At the RPBE level, WMo (Cmmm, #65) (-3% equibiaxial strain in (100)) shows a calculated band gap Eg of 0.00 eV.
At the HSEsol level, BaSeO3 (P2_1/m, #11) shows a calculated band gap Eg of 5.12 eV.
According to DFT (PBEsol), WN2 (P-6m2, #187) (+2% strain along the [1-100] axis, no transverse cell relaxation) has a lowest Γ-point phonon frequency excluding acoustic modes (imaginary reported as negative) of 545.4 1/cm, an average high-frequency dielectric constant of 13.83 and a direction-averaged n(0) of 3.719.
According to rSCAN, Al2O3 (Cmc2_1, #36) has a V/N of 13.1 Å³ per atom. In the lab, Al2O3 (R-3c) shows a volume of 8.47 Å³/atom (diffraction).
According to DFT (PBE), Mn3Ti2Si3 (Ima2) has a largest on-site spin moment of 1.800 μ_B.
According to r2SCAN+rVV10, ZrTi3Si4 (Pm) (remark: doubtful: it includes the strain energy of another functional's geometry) has a formation enthalpy of -0.84 eV per atom.
According to DFT (PBE), Li6InAuS4 (R-3, #148) has a calculated lowest direct bandgap of 1.500 eV.
According to PBE+D3, trigonal BaSi2 (P-3m1, #164) ([11-20]–[0001] shear strain: +4.5%) (remark: doubtful) has an avg. Fermi velocity vF of 5.783 10⁵ m/s.
At the DFT (PBEsol) level, C54 TiSi2 (Fddd) shows a longest center-to-vertex distance in the Ti coordination polyhedron of 2.751 Å.
At the LDA (VWN) level, ReSTe (P-6m2) (at 8 GPa) shows a calculated band gap Eg of 0.00 eV.
According to r2SCAN meta-GGA, Mn2PdSSe2 (P3m1, #156) (remark: doubtful: it includes the strain energy of another functional's geometry) has a formation enthalpy of -0.65 eV per atom.
At the rev-vdW-DF2 level, BN (Fmm2) (+1% uniaxial strain along [010]) shows a V/N of 9.0 Å³ per atom. When unstrained BN (F-43m) is measured, the volume is 5.91 Å³/atom (diffraction).
At the DFT (PBE) level, spinel Sn3N4 (Fd-3m, #227) ([110]–[001] shear strain: +3.6%) shows an avg. NN distance rNN of 2.143 Å, a distance from nitrogen to the closest atom in its first coordination shell of 2.104 Å and a longest center-to-vertex distance in the N coordination polyhedron of 2.209 Å.
According to revTPSS, Sn5Ge4Si (Cm, #8) (uniaxial strain ε = +3% along [010]) has a V/N of 28.8 Å³ per atom.
According to PET-OMat-S (machine-learned potential), Ga3AlO6 (R3, #146) ((0001) in-plane biaxial strain of +2%, no out-of-plane cell relaxation) has a strain energy per atom of 12.13 meV per atom and an average in-plane stress (tensile positive) of 9.534 GPa.
At the DFT-LDA level, Hg4S3Te (I-42m, #121) (+2.4% equibiaxial strain in (001)) shows a calculated band gap Eg of 0.00 eV.
According to vdW-DF-C09, NiInCu (I4mm, #107) (3 GPa) has a N(E) within ~0.2 eV of EF of 0.483 states/eV per atom and an avg. Fermi velocity vF of 6.805 10⁵ m/s.
According to r2SCAN meta-GGA, Co2Pd3Si10 (I4/mmm, #139) has a N(E) within ~0.4 eV of EF of 0.218 states/eV per atom.
According to DFT (PBE), TaMo6 (Fmmm) (+3% uniaxial strain along [010]) has a V/N of 16.3 Å³ per atom.
According to PBE+D3, CdHgAsCl (P3m1, #156) (0.5 GPa) has a N(E) within ~0.2 eV of EF of 0.160 states/eV per atom.
According to DFT (PBE), ZrTaTi2Si4 (Pmmm, #47) (6 GPa) has a N(E) within ~0.2 eV of EF of 0.502 states/eV per atom.
At the MACE-MPA-0 (machine-learned potential) level, CoCdZn2O4 (Pm) shows a V/N of 13.4 Å³ per atom.
At the MACE-MPA-0 (machine-learned potential) level, BaMgPt6O8 (Pm-3, #200) shows a V/N of 12.7 Å³ per atom.
According to DFT (PBEsol), Cr2SeTe (Amm2, #38) (-2.25% equibiaxial strain in (100)) has a longest center-to-vertex distance in the Cr coordination polyhedron of 2.795 Å and a (100) out-of-plane strain of 2.742 %.